{"compound": "Ca2GeO4", "space_group": "Pnma", "system": "ion: H, by: interstitial, directions: 1", "method": "a search for hops corrected in HSE06 (with a learned potential, which alone relaxed some or all structures)", "E_m (H_i, lowest-barrier path, HSE06) [eV]": 0.39}
{"compound": "epsilon-Bi2O3", "space_group": "Pccn", "method": "r2SCAN meta-GGA", "net magnetic moment μ [μB/atom]": 0.00}
{"compound": "LaMg6Ga2", "space_group": "P4/mmm", "method": "r2SCAN meta-GGA", "V/N [Å³ per atom]": 22.8}
{"compound": "Cu16Cd7SnSi8Se24S8", "space_group": "Cm", "system": "(111) slab", "method": "r2SCAN meta-GGA", "γ_surf [J m⁻²]": 0.41}
{"compound": "Ag16AlB15Se32", "space_group": "I-4", "system": "(100) slab", "method": "r2SCAN meta-GGA", "γ_surf [J m⁻²]": 0.49}
{"compound": "AuSi15C16", "space_group": "Cm", "system": "(021) slab", "method": "r2SCAN meta-GGA", "remark": "may be polar", "γ_surf [J m⁻²]": 2.44}
{"compound": "Pd2In", "space_group": "Pnma", "system": "(001) slab", "method": "r2SCAN meta-GGA", "γ_surf [J m⁻²]": 1.33}
{"compound": "wurtzite InP", "space_group": "P63mc", "method": "HSE06 hybrid DFT", "calculated energy gap [eV]": 1.42, "experimental value": "InP (P63mc): band gap = 1.42 eV (nanostructure, 300 K, photoluminescence)"}
{"compound": "Sr23MgNi24O72", "space_group": "P1", "system": "without spin polarization", "method": "r2SCAN+U", "formation enthalpy [eV/atom]": -1.85}
{"compound": "La4AgO7", "space_group": "P-1", "system": "carriers: electrons", "method": "HSE06 hybrid DFT", "remark": "without spin-orbit coupling", "HSE06 conduction-band effective mass in the light-mass direction [m_0]": 0.52, "assured HSE06 electron DOS effective mass [m_0]": 5.13, "HSE06 Fermi surface complexity factor for electrons": 9.5, "assured n-type complexity factor calculated with the HSE06 hybrid functional": 6.7, "minimum vertical separation between the two lowest conduction bands near the CBM (HSE06) [eV]": 0.00, "smallest vertical energy difference, up to 5 eV, between the electron band and the next band near the conduction band edge in HSE06 [eV]": 0.00}
{"compound": "Hf2Al4C5", "space_group": "R-3m", "system": "C interstitial (C(i))", "method": "r2SCAN meta-GGA", "lattice volume expansion due to a single carbon interstitial [Å^3]": 3.8, "net cell magnetic moment change ΔM for one added C atom [μB]": 0.00}
{"compound": "Y2Co15Ga2", "space_group": "R-3m", "system": "(01-11) slab", "method": "r2SCAN meta-GGA", "γ_surf [J m⁻²]": 2.03}